Simulation summary

| formula | space group | system | theory | result | experiment |
|---|---|---|---|---|---|
| LuIr7 | Fm-3m | - | DFT (r2SCAN) | spin polarization of the current (negative for minority spin) 0.00 %; minimum plasma frequency over all directions 7.31 eV; maximum plasma frequency over all directions 7.31 eV; ρλ 6.8 10⁻¹⁶ Ω m²; best-axis resistivity scaling figure of merit ρ_0 × λ 6.8 10⁻¹⁶ Ω m²; resistivity–mean free path product along the least favorable axis 6.8 10⁻¹⁶ Ω m² | - |
| Pd3Cu2 | P4/mmm | - | DFT (r2SCAN) | bulk modulus 176 GPa | - |
| ilmenite-type CuVO3 | R-3 | indium replacing vanadium | the study of a defect (r2SCAN, against HSE06's band edges) | defect formation energy E_f (E_F at midgap, most favorable chemical potentials) 2.28 eV | - |
| AcVO4 | I4_1/amd | - | r2SCAN+U | formation energy from the elements -3.2 eV/atom | - |
| Ca3AuN | Pm-3m | - | DFT (r2SCAN) | net magnetization 0.0 Bohr magnetons per atom | - |
| CuAu-type NiPt | - | - | DFT (r2SCAN) | largest local moment 0.98 μ_B; saturation magnetic polarisation J_s 0.57 T; unsigned degree of spin polarisation at E_F 62 %; lowest energy among non-FM spin configurations, referenced to FM 34 meV per magnetic atom | Ni0.5Pt0.5 (alloy, Fm-3m): ordered moment 0.28 μB (for Ni, magnetic diffuse neutron scattering); NiPt (disordered, Fm-3m): saturation moment per atom 0.25 μB (disordered, vibrating sample magnetometer) |
| MoPt2 | Immm | - | DFT (r2SCAN) | mean formation energy of a set of vacancies 1.91 eV | - |
| RbY2AgS4 | Cmcm | - | r2SCAN+rVV10 | smallest splitting between the lowest and next conduction bands near the conduction band minimum 0.00 eV; effective electron mass m_n* in the direction of lowest mass 0.37 m_0; m*_e along the heaviest axis 6.96 m_0; abs(E_c↑ − E_c↓) 0.00 eV; energy of the next band above the CBM at the same k-point, relative to the CBM 0.08 eV; minimum energy spacing between the highest and second-highest valence bands near the band edge 0.13 eV | - |